First-principles data

We ran PET-OMat-S (machine-learned potential) on RhPtMnHf (No. 216) (remark: without LO-TO splitting) and found that its highest phonon wavenumber at q = 0 (without LO–TO splitting) is 180 cm⁻¹.

When MgSb2O6 (P-31m) is calculated with SevenNet-0 (machine-learned potential), the softest optical mode frequency at q = 0 (negative if unstable) is 107.5 cm⁻¹.

We ran HSE06 on NiPt7 (No. 225) (+2% biaxial strain in the (001) plane) (remark: without LO-TO splitting) and found that its highest phonon wavenumber at q = 0 (without LO–TO splitting) is 199 cm⁻¹.

When Al3CuNi2 (No. 65) is calculated with PET-OMat-S (machine-learned potential), the isotropic shear modulus μ (Hill approximation) is 64.25 GPa, the VRH Young's modulus is 167.8 GPa, the νH is 0.306, the polycrystalline longitudinal elastic wave velocity vl is 6.261 km/s, the shear sound speed (polycrystalline) is 3.311 km/s and the Debye temperature derived from elastic moduli is 476.5 K.

We ran EAM (force field) on TiCuAg (P63/mmc) and found that its K0 is 111 GPa.

We ran r²SCAN on CaMg2N2O8 (P-3) and found that its average electron effective mass is 0.57 m₀.

When Cd3MgS3Se (No. 156) (+2.4% biaxial strain in the (0001) plane) is calculated with SCAN0, the calculated energy band gap is 2.95 eV.

When unstrained PbO2 (P42/mnm) is measured, the volume is 13.87 Å³/atom (diffraction). When lead dioxide (PbO2) (No. 12) (+2% uniaxial strain along [010]) is calculated with HSE06, the V/N is 14.7 Å³/atom.

When Ga2SnPbSe2 (Cm) (on the lattice of Ga2SnGeSe2) is calculated with LDA, the DOS within ~0.2 eV of EF is 0.368 states/eV per atom.

When RhPdZnAl (P4mm) is calculated with N12 (remark: doubtful: it relaxed to a cell whose proportions differ from the given one's by over 8%), the softest optical mode frequency at q = 0 (negative if unstable) is 118.5 cm⁻¹.

We ran HSE06 on dihafnium sulfide (Hf2S) (No. 194) (+2.4% biaxial strain in the (10-10) plane, other dimensions held) (remark: without LO-TO splitting) and found that its highest phonon wavenumber at q = 0 (without LO–TO splitting) is 293 cm⁻¹.

We ran WC on half-Heusler titanium cobalt antimonide (No. 216) (+1.5% biaxial strain in the (001) plane) (remark: doubtful) and found that its average electron effective mass is 2.22 m₀.

We ran HISS on Al3Pd2Y (No. 191) (+3% biaxial strain in the (10-10) plane) and found that its DOS within ~0.2 eV of EF is 0.343 states/eV per atom, its energy relative to the unstrained structure is 23.14 meV atom⁻¹ and its average in-plane stress (σxx + σyy)/2 (tensile > 0) is 6.647 GPa.

We ran LDA on Au2ScMg (No. 123) and found that its DOS within ~0.2 eV of EF is 0.467 states/eV per atom, its average band velocity magnitude at EF is 7.268 10⁵ m/s and its E − E(Fm-3m) is 33.73 meV atom⁻¹.

Measurements on unstrained Al4SiC4 (P63mc) find a volume of 11.20 Å³/atom (298 K, diffraction). When Al4SiC4 (No. 186) (+2% uniaxial strain along [1-100]) is calculated with PBEsol, the V/N is 11.3 Å³/atom.

When Sb4TeSe5 (No. 8) is calculated with LC-ωPBE, the calculated minimum direct energy gap is 3.664 eV.

We ran LDA on SrGeP2O8 (No. 12) and found that its calculated energy band gap is 4.18 eV.

When TiSn2S3Se3 (No. 156) (at 2 GPa) is calculated with rVV10, the softest optical mode frequency at q = 0 (negative if unstable) is 25.04 cm⁻¹.

We ran PET-MAD-S 1.6 (machine-learned potential) on TaNbMoP3 (R3) and found that its softest optical mode frequency at q = 0 (negative if unstable) is 154.3 cm⁻¹.

We ran PET-OMat-S+D3(BJ) (machine-learned potential) on InHgRbBr6 (No. 149) and found that its K0 is 14 GPa.

We ran PBEsol+D3(BJ)-ATM on LuNbO4 (F-43m) and found that its average electron effective mass is 1.07 m₀.

We ran PBEsol on AlScY2S6 (No. 146) and found that its static dielectric constant ε0 is 19.1.

When ZrHfBr8 (No. 3) is calculated with rVV10, the calculated energy band gap is 2.62 eV.

When GaAl3AsBi3 (No. 156) is calculated with optB88-vdW, the V/N is 30.6 Å³/atom.

When CaNa2KH5 (No. 71) is calculated with r²SCAN, the calculated minimum direct energy gap is 3.626 eV.

We ran HSE06 on In2Ga3P2As3 (Imm2) and found that its calculated energy band gap is 1.10 eV.

When Li2Ga2S3Se (C2) is calculated with PET-OMat-S+D3(BJ) (machine-learned potential), the V/N is 20.3 Å³/atom.

We ran r²SCAN on AlGa2B2Sb5 (No. 160) and found that its V/N is 24.6 Å³/atom.

When InGa4P3As2 (I-4m2) is calculated with r²SCAN, the hole effective mass mh* harmonically averaged over directions is 0.189 m₀.

We ran HSE06 on Ti2Os (P-3m1) and found that its shear sound speed (polycrystalline) is 3.050 km/s and its Debye temperature derived from elastic moduli is 409.9 K.

When PbGa2HgCl4 (No. 12) is calculated with PBEsol, the V/N is 26.2 Å³/atom.

We ran r²SCAN on TiNb2HfC4 (No. 10) and found that its V/N is 11.3 Å³/atom.